paramontroseite VO$_{2}$ | r²SCAN | bulk modulus K 88 GPa [expt.: VO2 (monoclinic M1, P21/c): bulk modulus 213 GPa (300 K, high-pressure powder XRD)]
CaH$_{4}$P$_{2}$O$_{8}$ (P$\bar{1}$) | r²SCAN | ρ 2.59 g/cm3 | energy above the lowest-energy combination of other phases -1 meV per atom | cohesive energy E$_{c}$ 4.81 eV/atom [expt.: density 2.546 g/cm³ (anhydrous)]
Ta$_{3}$SbSe$_{6}$ (P6$_{3}$22) | r2SCAN+rVV10 | bulk modulus K 70 GPa
BaLuCdPSe$_{2}$ (Cmcm) | DD-r2SCANH with spin-orbit coupling | lowest direct band-to-band transition energy minus band gap in DD-r2SCANH 0.18 eV
Ta$_{2}$CS (P$\bar{3}$m1) | r²SCAN | bulk modulus K 74 GPa
KSr2ThCu3Zn (P3m1) | r2SCAN+rVV10 | total magnetic moment per atom 0.00 Bohr magnetons per atom
Cs2WO(O2)F4 (P1) | r2SCAN+rVV10 | depth of the in-gap state of the self-trapped hole 2.93 eV | self-trapping energy E$_{ST}$ of a hole 1.37 eV
MgHgTe2 (F-43m) | r2SCAN+rVV10 | total magnetic moment per atom 0.00 Bohr magnetons per atom
W$_{2}$O$_{5}$ (P$\bar{1}$) | r²SCAN | G 96 GPa | elastic modulus 237 GPa
Ta$_{11}$O$_{2}$ (0 2 $\bar{3}$) surface (P1) | r²SCAN | surface formation energy 2.26 J m-2
Rb7Hf32Cl39 (C2/m) | r2SCAN+rVV10 | mean atomic volume 24.6 Å³ per atom
Mo$_{11}$TcGe$_{12}$Si$_{12}$ (Amm2) | r²SCAN | G 165 GPa | elastic modulus 387 GPa
La7Nb16N32 (Cm) | r²SCAN | formation energy from the elements -1.33 eV/atom
Na$_{20}$Ag$_{4}$Ge$_{7}$TeSe$_{28}$ (P1) | HSEsol | mean atomic volume 25.4 Å³ per atom
Li2GaC3 (P-3m1) | r2SCAN+rVV10 | ρ 2.92 g/cm3 | energy above the lowest-energy combination of other phases 95 meV per atom | cohesive energy E$_{c}$ 4.97 eV/atom | Fermi-level density of states 0.20 per eV per atom
BaSr$_{2}$Be$_{2}$O$_{3}$Te$_{2}$ (R32) | HSE | total magnetic moment per atom 0.00 Bohr magnetons per atom